First-principles data

With DFT-PBE, we obtain for ScVC$_{2}$ (R$\bar{3}$m) a V/N of 10 Å³/atom.
With PET-OMat-S (machine-learned potential), we obtain for NbNi2In (P4/mmm) a V/N of 15 Å³/atom.
Calculations on InBeN (Cmce) with DFT-PBEsol yield a V/N of 13 Å³/atom.
Calculations on ordered In$_{0.5}$Ga$_{0.5}$N (P$\bar{4}$m2) with DFT (LDA) yield a V/N of 13 Å³/atom.
Calculations on SnGeSeTe (Pmm2) (-0.75% biaxial strain in the (001) plane) with DFT (LDA) yield a V/N of 27 Å³/atom.
Calculations on KScTi$_{2}$O$_{6}$ (P4/mmm) with DFT-PBE yield a V/N of 12 Å³/atom.
With PET-OMat-S (machine-learned potential), we obtain for TiCoAg2Al2 (Amm2) (remark: doubtful: it relaxed to a cell whose proportions differ from the given one's by over 8%) a V/N of 15 Å³/atom.
With EAM (force field), we obtain for CoCu (R$\bar{3}$m) a V/N of 11 Å³/atom.
With DFT-PBEsol, we obtain for AgMg2GaSe4 (Pmn21) (+3.6% biaxial strain in the (010) plane) a V/N of 26 Å³/atom.
With DFT-r2SCAN, we obtain for PbNi$_{2}$O$_{3}$ (Cmmm) a V/N of 13 Å³/atom.
Calculations on KBe2BO3F2 (R-3c) with PBE+D3 yield a V/N of 12 Å³/atom. As measured, it has a volume of 11.75 Å³/atom (291 K, diffraction).
With DFT-PBE, we obtain for wurtzite zinc telluride (P6$_{3}$mc) a V/N of 29 Å³/atom. Experiment gives it a volume of 27.59 Å³/atom (diffraction).